1. orthorhombic GeSiO$_{4}$ (Cmmm, No. 65): r²SCAN dominant Raman peak position (shifts > 50 cm⁻¹) 906 1/cm, Raman efficiency of the most intense line above 50 cm⁻¹ 42.3 10⁻⁹ per cm and steradian, differential Raman cross-section per unit volume summed over all non-LO lines above 50 cm⁻¹ 70.7 10⁻⁹ per cm and steradian, fraction of the total integrated Raman intensity in the strongest peak 60 %, maximum phonon frequency ω$_{max}$ at the Gamma point (no NAC) 906 1/cm
2. cubic ReWV$_{2}$ (Fm$\bar{3}$m, No. 225): r²SCAN dominant Raman peak position (shifts > 50 cm⁻¹) 309 1/cm, maximum phonon frequency ω$_{max}$ at the Gamma point (no NAC) 309 1/cm
3. GeTe (Cmc21): r2SCAN+D4 dominant Raman peak position (shifts > 50 cm⁻¹) 133 1/cm, Raman efficiency of the most intense line above 50 cm⁻¹ 184941 10⁻⁹ per cm and steradian, differential Raman cross-section per unit volume summed over all non-LO lines above 50 cm⁻¹ 372574 10⁻⁹ per cm and steradian, fraction of the total integrated Raman intensity in the strongest peak 50 %, maximum phonon frequency ω$_{max}$ at the Gamma point (no NAC) 184 1/cm; vs measured: GeTe (rhombohedral ferroelectric, R3m): highest zone-centre phonon = 127 cm⁻¹ (Raman scattering)
4. monoclinic Sr<sub>2</sub>Ca<sub>2</sub>Dy<sub>2</sub>NiAl<sub>2</sub>O<sub>11</sub> (C2/m, #12): r²SCAN (remark: with a line 90% as strong at 779 cm⁻¹) dominant Raman peak position (shifts > 50 cm⁻¹) 583 1/cm